Simulation summary

With r2SCAN+rVV10, we obtain for Hg2SBrCl in C2/m a calculated E_g (direct) of 2.11 eV and a calculated electronic band gap E_g with SOC included of 1.86 eV.
Calculations on Ag2CaGeS4 in I222 with HSE06 yield a calculated E_g (direct) of 1.58 eV and a calculated electronic band gap E_g with SOC included of 1.24 eV.
Calculations on CaSrSiS4 in Ama2 with r2SCAN yield a calculated E_g (direct) of 3.80 eV.
Calculations on MgTlCsBr4 in P21/m with HSE06 yield a calculated E_g (direct) of 4.51 eV, a calculated electronic band gap E_g with SOC included of 4.10 eV and a calculated minimum direct band gap with spin-orbit coupling of 4.15 eV.
With HSE06, we obtain for Al2TeS4 in I4/m a calculated E_g (direct) of 2.93 eV, a calculated electronic band gap E_g with SOC included of 2.51 eV and a calculated minimum direct band gap with spin-orbit coupling of 2.81 eV.
With r2SCAN+U, we obtain for Ce2Na2Br7 in Imm2 a calculated E_g (direct) of 0.26 eV.
Calculations on C14H14BrNO5 in P21 with HSE06 yield a calculated E_g (direct) of 2.92 eV and a calculated electronic band gap E_g with SOC included of 2.92 eV.
Calculations on barium magnesium carbonate (BaMg(CO3)2) in R-3m with HSE06 yield a calculated E_g (direct) of 6.15 eV and a calculated electronic band gap E_g with SOC included of 6.05 eV.
With HSE06, we obtain for C9H19O5P in P-1 a calculated E_g (direct) of 6.76 eV and a calculated electronic band gap E_g with SOC included of 6.50 eV.
Calculations on In2CuS3Cl in R-3m with HSE06 yield a calculated E_g (direct) of 1.46 eV and a calculated electronic band gap E_g with SOC included of 1.42 eV.
Calculations on OsNa3O5 in P3121 with HSE06 yield a calculated E_g (direct) of 1.99 eV.
Calculations on BiN2F5 in Immm with r2SCAN+rVV10 yield a calculated E_g (direct) of 3.17 eV and a calculated electronic band gap E_g with SOC included of 3.14 eV.
With HSE06, we obtain for BaFe2Se3 in Pmc21 a calculated E_g (direct) of 2.02 eV. Experiment gives BaFe2Se3 (Pnma) a band gap of 0.25 eV (single crystal, 300 K, optical conductivity onset from reflectivity).
With HSE06, we obtain for NbMg3Rb2F12 in R-3m a calculated E_g (direct) of 2.62 eV.
Calculations on ordered Na1.5Li0.5ZrO3 in C2/m with HSE06 yield a calculated E_g (direct) of 6.10 eV and a calculated electronic band gap E_g with SOC included of 6.05 eV.
With HSE06, we obtain for USr2LiS5 in Cmc21 a calculated E_g (direct) of 2.12 eV.